Computed values

We ran HSE06@PBE on GaAl3N4 in P3m1, No. 156 (+1.6% uniaxial strain along [0001], other dimensions held) and found that its computed energy band gap is 4.50 eV. Experiment gives GaAl3N4 (alloy, P63mc) a band gap of 5.2 eV (film, doped, 295 K, photoluminescence).